We ran r2SCANh on Be16Ge15CAs32 in P-4 and found that its average volume per atom is 19.3 Å3/atom.
When Co2Si3 in P63cm (treated as non-magnetic) is calculated with r²SCAN, the average volume per atom is 12.3 Å3/atom.
We ran r²SCAN on KLiO7Se2 in P-1 and found that its average volume per atom is 14.3 Å3/atom.
When Bi2Ga4O9 in Pbam is calculated with r²SCAN, the average volume per atom is 13.1 Å3/atom. Measurements on it find a volume of 12.95 Å³/atom (300 K, diffraction).
When Al7BiO48Ta16 in Fmmm (treated as non-magnetic) is calculated with r²SCAN, the average volume per atom is 11.0 Å3/atom.
We ran r²SCAN on GeHgS in P21/m and found that its average volume per atom is 25.8 Å3/atom.
When MgRuGa in Cmcm is calculated with r²SCAN, the average volume per atom is 15.7 Å3/atom.
We ran r2SCAN+rVV10 on Ag8Hg8MnSb7Se16 in P1 and found that its average volume per atom is 26.9 Å3/atom.
We ran r2SCAN+rVV10 on CaTeO3 (calcium tellurite) in P21 and found that its average volume per atom is 16.6 Å3/atom. When it is measured, the volume is 17.48 Å³/atom (diffraction).
We ran r²SCAN on CsEr6CI12 in R-3 and found that its average volume per atom is 37.0 Å3/atom. Experimentally, it has a volume of 36.84 Å³/atom (diffraction).
When I6SSn4 in C2/m is calculated with r2SCAN+rVV10, the average volume per atom is 35.8 Å3/atom. As measured, I6SSn4 (C2/m) has a volume of 35.67 Å³/atom (diffraction).
We ran r2SCAN+rVV10 on BaGa2Se2Te2 in Cccm and found that its average volume per atom is 32.1 Å3/atom.
We ran r²SCAN on GeNZr3 in Cmcm and found that its average volume per atom is 16.9 Å3/atom.
We ran r²SCAN on TaTi2Tl in P4/mmm and found that its average volume per atom is 18.6 Å3/atom.
We ran r2SCANh on Zn15RhO16 in Cm and found that its average volume per atom is 11.9 Å3/atom.
We ran r2SCAN+U on Mg24Ni3O32SrZn4 in I4/mmm and found that its average volume per atom is 9.6 Å3/atom.
When C3CrY3 in Cmcm is calculated with r2SCAN+rVV10, the average volume per atom is 16.1 Å3/atom.
We ran r2SCANh on Be8Cd8Sn16AsP31 in P1 and found that its average volume per atom is 22.5 Å3/atom.
When Ca4MgN in Cmcm is calculated with optB86b-vdW, the average volume per atom is 27.7 Å3/atom.
When CdCsTbTe3 in Cmcm is calculated with r2SCAN+rVV10, the average volume per atom is 37.0 Å3/atom. In the lab, CdCsTbTe3 (Cmcm) shows a volume of 37.03 Å³/atom (293 K, diffraction).
When Co7MgSi16 in Fm-3m is calculated with r²SCAN, the average volume per atom is 13.1 Å3/atom.
When FeSi35C36 in P3m1 is calculated with r²SCAN, the average volume per atom is 10.4 Å3/atom.
We ran r²SCAN on zvyagintsevite (PbPd3) and found that its average volume per atom is 16.9 Å3/atom. As measured, it has a volume of 16.16 Å³/atom (diffraction).
We ran r2SCAN+rVV10 on wurtzite lithium bromide and found that its average volume per atom is 24.5 Å3/atom. Experiment gives LiBr (Fm-3m) a volume of 20.81 Å³/atom (diffraction).
We ran r²SCAN on Bi2LaNi in P4/nmm and found that its average volume per atom is 26.3 Å3/atom.
When Au2HfIn in Fm-3m is calculated with r²SCAN, the average volume per atom is 19.1 Å3/atom. Experiment gives Au2HfIn (Fm-3m) a volume of 17.28 Å³/atom (diffraction).
When Eu4H9 in I4/mmm is calculated with r²SCAN, the average volume per atom is 13.1 Å3/atom.
We ran vdW-DF3-opt2 on CsRhP in P4/nmm and found that its average volume per atom is 30.4 Å3/atom.
When Be8Mg7OsP32Si16 in P1 is calculated with r²SCAN, the average volume per atom is 18.6 Å3/atom.
When Ba4Pd in P2/m is calculated with r2SCAN+rVV10, the average volume per atom is 52.5 Å3/atom.
We ran r²SCAN on C8TaTi7 in Fm-3m and found that its average volume per atom is 10.3 Å3/atom.
We ran r2SCAN+rVV10 on LaPS in Pnma and found that its average volume per atom is 23.1 Å3/atom.